Simulation summary

Crystal; Symmetry; Functional; Remark; Formation energy from the elements [eV atom⁻¹]; lab value
AlCuNi2; I4/mmm; DFT (PBEsol); -; -0.40; AlCuNi2 (alloy, Pm-3m): formation enthalpy = -155.6 kJ/mol (high-temperature direct reaction calorimetry)
ClI2Li2Tl; I-42m; hybrid DFT (HSE06); -; -1.32; -
V3Fe4Ga; Pmmm; DFT (PBEsol); -; -0.24; -
Br4Cs2I2U; I4/mmm; PET-OMat-S (machine-learned potential); -; -1.64; -
CdO3Sn; P2_1/m; DFT (PBEsol); -; -1.41; -
ZrRuFeSn; F-43m; BEEF-vdW; doubtful: it includes the strain energy of another functional's geometry; -0.38; -
BeHg8MgS4Se6; C2; DFT (PBEsol); doubtful: it relaxed to a cell whose proportions differ from the given one's by over 8%; -0.33; -
Li9BiSb2; Immm; hybrid DFT (HSE06); -; -0.70; -
F4FeMn3Se4; P3m1; rev-vdW-DF2; -; -1.12; -
MnZnCr3AlSe8; R3m; DFT (r2SCAN); -; -0.90; -
BiGa2In6; C2/m; vdW-DF3-opt1; doubtful: it includes the strain energy of another functional's geometry; 0.03; -
Co2AgCu; R-3m; DFT (r2SCAN); -; 0.31; -